Simulation summary

formula, space group, case, measured, theory, remark, result
Ca1 Cd1 Cl1 I1 O2 Pb1, #8, -, -, PBEsol, -, hole conductivity effective mass (directional harmonic mean) 1.148 m₀; VRH shear modulus G 16.55 GPa; VRH Young's modulus 43.07 GPa; highest Γ-point phonon frequency of the simulation cell 493.2 1/cm; formation energy referenced to the Cm phases of CaPbCdO2Cl2 and CaPbCdO2I2 -1.451 meV/atom; isotropic Poisson ratio (VRH) 0.301
ordered Ga0.25Al0.75N, #156, uniaxial strain ε = +0.75% along [0001], "Ga0.25Al0.75N (alloy, wurtzite, P63mc): band gap = 5.25 eV (film, 300 K, deep-UV photoluminescence)", HSE06, -, computed bandgap energy 4.64 eV
Rh1 Sb1 V1, #216, P = 5 GPa, -, r2SCAN, -, net spin moment 0.33 μ_B/atom
ordered Si0.1Ge0.9, #119, uniaxial strain ε = -0.8% along [110], -, GFN1-xTB (tight binding), -, cell volume per atom 24.1 Å³ per atom
K2SeI4, I4/mmm, -, -, r2SCAN, without LO-TO splitting, highest optical phonon frequency at Γ 142 1/cm
Nb1 O4 Sr2, #139, -, -, MACE-MPA-0 (machine-learned potential), without LO-TO splitting, highest optical phonon frequency at Γ 556 1/cm
chalcopyrite cadmium silicon phosphide, -, P = 1 GPa, "CdSiP2 (I-42d) at ambient pressure: thermal conductivity = 13.6 W/(m K) (295 K); CdSiP2 (chalcopyrite, I-42d) at ambient pressure: thermal conductivity = 13.6 W/(m K) (single crystal)", r2SCAN, -, "lowest q = 0 optical phonon frequency ν_opt (minus sign if imaginary) 68.85 1/cm; directionally averaged lattice thermal conductivity κ_L at 300 K 13.47 W m⁻¹ K⁻¹; κ_L (⊥ c, 300 K) 13.87 W m⁻¹ K⁻¹; lattice contribution to the c-axis thermal conductivity at 300 K 12.66 W m⁻¹ K⁻¹; directionally averaged lattice thermal conductivity at 300 K without isotope scattering 13.90 W m⁻¹ K⁻¹"
gallium niobate (GaNbO4), #63, cell parameters taken from LuNbO4, -, vdW-DF-C09, -, computed bandgap energy 2.83 eV
ordered Ta0.5Nb0.5W0.5Mo0.5, #99, -, -, HSE06, -, computed bandgap energy 0.00 eV
Cu1 O4 Sr2 Zn1, #123, "ε_biax = +2% in the (001) plane, all other strains zero", -, CHGNet 0.3.0 (machine-learned potential), without LO-TO splitting, highest optical phonon frequency at Γ 627 1/cm
Sc3AlN4, Pm-3m, "+4.5% biaxial strain in the (001) plane, other dimensions held", -, HSE12s, -, "computed direct gap E_g,dir 1.689 eV"
Ba2 O6 Ru1 Sn1, #123, -, -, TASK, doubtful, spin polarisation near the Fermi level -79.61 %; maximum spin magnetic moment on a single atom 1.565 μ_B
Cr1 Fe1 W2, #225, -, -, PBEsol, -, density of states within about 0.2 eV of the Fermi energy 0.720 states/eV per atom; spin polarisation near the Fermi level 37.17 %; VRH shear modulus G 95.94 GPa; VRH Young's modulus 259.1 GPa; c11 386.4 GPa; c12 240.3 GPa
Al5As2Sb3, R-3m, -3% biaxial strain in the (11-20) plane, -, PBEsol, -, cell volume per atom 20.4 Å³ per atom
CdAl2Te2Se2, C2, -, -, PBEsol, without LO-TO splitting, highest optical phonon frequency at Γ 354 1/cm
ordered In0.2Al0.8P, #44, -, -, r2SCAN, -, computed bandgap energy 1.74 eV
ordered In0.125Ga0.875Se0.75S0.25, #156, uniaxial strain ε = +2% along [11-20], -, MACE-MPA-0+D3(BJ) (machine-learned potential), without LO-TO splitting, highest optical phonon frequency at Γ 303 1/cm
HfTiMoCo, P4mm, -, -, r2SCAN, -, lowest q = 0 optical phonon frequency ν_opt (minus sign if imaginary) 109.3 1/cm
B3 N2 P1, #44, biaxially strained by -0.5% in the (100) plane, -, HSE12s, -, computed bandgap energy 1.67 eV
ordered Mg0.25Hg0.25Zn0.5Te, #156, biaxially strained by -1% in the (0001) plane, -, r2SCAN, -, strain energy E_s 1.656 meV/atom; ⟨σ_∥⟩ (tension positive) -0.852 GPa
Cu4 Si1, #229, -, -, AM05, -, computed bandgap energy 0.00 eV
O4 Sn1 Zr1, #119, -, -, DD-RSH-CAM, -, computed bandgap energy 6.35 eV
As1 B2 Sb1, #160, cell parameters taken from B2PSb, -, r2SCAN, -, lowest q = 0 optical phonon frequency ν_opt (minus sign if imaginary) 84.25 1/cm
Cd1 Hg1 Mg1 O4 Sn1, #8, -, -, mBEEF, -, density of states within about 0.2 eV of the Fermi energy 0.090 states/eV per atom